Calculated properties

DFT (PBEsol) run on δ-Al₃Ni₂ [P3̄m1, No. 164], +2% axial strain in the [0001] direction finished: mean transverse strain = -0.359 %
DFT (PBE) run on AlB2-type YB₂, 12 GPa finished: volume = 11 Å³ per atom; vs experimental value: YB2 (P6/mmm) at ambient pressure: volume = 12.12 Å³/atom (diffraction)
SevenNet-0 (machine-learned potential) run on tetragonal HfZrCAs [P4/mmm, No. 123] finished: volume = 16 Å³ per atom
DFT (PBEsol) run on rhombohedral ordered Sc₀.₅In₀.₅N [R3̄m, No. 166], -2.4% (101̄0) biaxial strain finished: volume = 11 Å³ per atom